DFT results

| compound | symmetry | method | formation energy [eV/atom] | measured |
|---|---|---|---|---|
| NdFeO3 | Pnma | r2SCAN meta-GGA | -2.8 | formation enthalpy = -1362 kJ/mol (298.15 K) |
| Pb2V2O5(SeO3)2 | P-1 | BLYP | -1.6 | - |